DFT results

formula & space group & theory & volume [Å³/atom] & lab value \\
\hline
hcp Cu & P63/mmc & MEAM (force field) & 11.8 & Cu (Fm-3m): volume 11.49 Å³/atom (180 K, diffraction) \\
Mo$_2$S$_3$Se & No. 11 & r2SCAN+D3(BJ) & 18.6 & - \\
M'-type YTaO$_4$ & - & SevenNet-l3i5 (machine-learned potential) & 12.7 & volume 12.25 Å³/atom (diffraction) \\
CsRbCd$_2$Br$_6$ & No. 225 & PET-OMat-S (machine-learned potential) & 35.2 & - \\
ThRu2B2 & Fddd & PBEsol & 14.5 & - \\
cubic perovskite BaSnO$_3$ & - & RPBE+D3 & 14.8 & volume 13.87 Å³/atom (diffraction) \\
WMoSi$_4$ & No. 67 & PBE & 13.7 & - \\
Al$_2$AsP & No. 115 & PBEsol & 21.7 & - \\
Mg$_2$GeSiN$_4$ & No. 7 & PBEsol & 11.2 & - \\
Ni$_3$Zn$_2$Al & No. 123 & PBE & 12.1 & - \\
Ga2BiSb & P4mm & PBEsol & 24.8 & - \\
Al4PAs3 & Cm & r2SCAN+D3(BJ) & 22.0 & - \\
B3 AgCl & - & PET-OMAD-S (machine-learned potential) & 25.5 & AgCl (Fm-3m): volume 21.33 Å³/atom (diffraction) \\
Li4H4SeSO10 & P1 & PBE+D3(BJ) & 10.6 & - \\
ZnTe & No. 216 & LDA & 26.7 & volume 28.22 Å³/atom (diffraction) \\
CdZnTe2 & R3m & PBEsol & 31.0 & - \\
HfZrN & Cmmm & PET-MAD-S 1.6 (machine-learned potential) & 15.7 & - \\
SiGeC2 & P-4m2 & PET-OMAD-S (machine-learned potential) & 11.1 & - \\
NaAgLi$_2$S$_2$ & No. 115 & PBE+D3(BJ) & 17.8 & - \\
MoSn$_2$ & No. 180 & PBEsol & 19.1 & - \\
NbS2 & P42/mnm & SevenNet-l3i5 (machine-learned potential) & 20.6 & - \\
diamond cubic Si & No. 227 & r2SCAN & 20.2 & volume 20.02 Å³/atom (diffraction) \\
Pb$_5$S$_4$Se & No. 139 & LDA & 25.6 & - \\
TaMo5 & Cmmm & PBE & 16.1 & - \\
VPBr & No. 186 & PBE+D3(BJ) & 18.1 & - \\
As2 Cr1 V1 & Pmc2$_{1}$ & r2SCAN & 14.5 & - \\
MgCo$_6$P$_4$ & No. 187 & PBE & 11.4 & volume 11.62 Å³/atom (diffraction) \\
C$_3$Si$_7$ & No. 44 & PET-OMAD-S (machine-learned potential) & 13.5 & - \\
Sn$_2$Ge$_2$Hf$_3$SiO$_{16}$ & No. 25 & r2SCAN & 11.1 & - \\
Pb$_5$Se$_3$Te$_2$ & No. 12 & PET-OMat-S (machine-learned potential) & 32.1 & - \\
Sc2InN3 & I4/mmm & PBE & 12.1 & - \\
NaTiAsCl & R3m & PET-MAD-S 1.6 (machine-learned potential) & 20.7 & - \\